We ran r2SCAN+rVV10 on Rh2LaSrSi2 in P4/nmm, tetragonal and found that its mean atomic volume is 22.9 Å³/atom. We ran r2SCAN on PtCaSi3 in I4mm, tetragonal and found that its mean atomic volume is 17.6 Å³/atom. When ordered K0.5Li1.5O in C2/m, monoclinic is calculated with r2SCAN, the mean atomic volume is 11.3 Å³/atom. When HgPb7I16 in C2/m, monoclinic is calculated with rev-vdW-DF2, the mean atomic volume is 41.7 Å³/atom. When LaSiI in P-3m1, trigonal is calculated with r2SCAN+rVV10, the mean atomic volume is 30.5 Å³/atom. When CdCu2I4 in C2/m, monoclinic is calculated with optB86b-vdW, the mean atomic volume is 30.8 Å³/atom. We ran r2SCAN+rVV10 on Be2HgF6 in C2/c, monoclinic and found that its mean atomic volume is 12.3 Å³/atom. When AuNa2KO2 in Pnnm, orthorhombic is calculated with r2SCAN, the mean atomic volume is 17.9 Å³/atom. In the lab, it shows a volume of 18.71 Å³/atom (diffraction). When ordered Ga1.125Al0.875O3 in P1, triclinic is calculated with r2SCAN, the mean atomic volume is 9.7 Å³/atom. We ran r2SCAN on Pt2Ra2SiP in P21, monoclinic and found that its mean atomic volume is 25.2 Å³/atom. When TlPO4 in Pnma is calculated with r2SCAN, the mean atomic volume is 13.4 Å³/atom. In experiments on TlPO4 (Cmcm), the volume is 12.73 Å³/atom (diffraction). We ran r2SCAN on Hf5Ga2N6 in R-3m, rhombohedral and found that its mean atomic volume is 13.2 Å³/atom. When ScNa2Br4F in I4/m, tetragonal is calculated with r2SCAN+rVV10, the mean atomic volume is 27.9 Å³/atom. We ran r2SCAN+rVV10 on TiSi2O6 in C2/c, monoclinic and found that its mean atomic volume is 11.5 Å³/atom. We ran r2SCAN on Sn5BeIr6B in P-6, hexagonal and found that its mean atomic volume is 16.8 Å³/atom. When Zn26CaOS26 in P1, triclinic is calculated with r2SCAN, the mean atomic volume is 19.5 Å³/atom. When OsLuSi in Pnma, orthorhombic is calculated with r2SCAN, the mean atomic volume is 17.1 Å³/atom. When WKRbO4 in C2/m, monoclinic is calculated with r2SCAN, the mean atomic volume is 19.3 Å³/atom. We ran r2SCAN on PdAl3 in Pnma and found that its mean atomic volume is 16.2 Å³/atom. We ran PBE on Nb9Y in P4/nmm, tetragonal and found that its mean atomic volume is 19.4 Å³/atom. When AlBeB in F-43m, cubic is calculated with r2SCAN, the mean atomic volume is 10.1 Å³/atom. When tetragonal YOCl in P4/nmm is calculated with r2SCAN, the mean atomic volume is 16.9 Å³/atom. Measurements on it find a volume of 16.75 Å³/atom (diffraction). When AlSr3Li4P2 in R3m, rhombohedral is calculated with r2SCAN, the mean atomic volume is 24.2 Å³/atom. We ran r2SCAN on AuTbGe in P63mc, hexagonal and found that its mean atomic volume is 20.9 Å³/atom. When TlCl2 in I41/a, tetragonal is calculated with r2SCAN+rVV10, the mean atomic volume is 30.5 Å³/atom. We ran PBE on AlKSi in P4/nmm, tetragonal and found that its mean atomic volume is 25.4 Å³/atom. We ran r2SCAN on Be4Zr3H in Imm2, orthorhombic and found that its mean atomic volume is 13.4 Å³/atom. When NiBa2Si3 in P-62m, hexagonal is calculated with r2SCAN, the mean atomic volume is 24.4 Å³/atom. We ran r2SCAN on Ga2NiCe in Cmcm, orthorhombic and found that its mean atomic volume is 18.9 Å³/atom. We ran r2SCAN+rVV10 on PdKGe in P4/nmm, tetragonal and found that its mean atomic volume is 24.8 Å³/atom. We ran PBEsol on Sn3ZrO8 in P2, monoclinic and found that its mean atomic volume is 12.0 Å³/atom. When InLiF4 in Pbcn, orthorhombic is calculated with r2SCAN, the mean atomic volume is 11.5 Å³/atom. Experiment gives it a volume of 11.54 Å³/atom (diffraction).